Formula & Symmetry & Case & expt. & Theory & Volume [Å³ per atom] \\
\hline
Al$_3$PAs$_2$ & P3m1, trigonal & uniaxial [1-100] strain of +2% & - & PET-OMAD-S (machine-learned potential) & 22.2 \\
SrS$_2$O$_6$ & R3, rhombohedral & - & - & vdW-DF3-opt1 & 18.2 \\
tetragonal SrSnO3 & I4/mcm & - & SrSnO3 (Pnma): volume 13.13 Å³/atom (diffraction) & GGA-PBEsol & 13.3 \\
HfSnGe$_2$O$_8$ & Cmmm, orthorhombic & - & - & GGA-PBEsol & 10.9 \\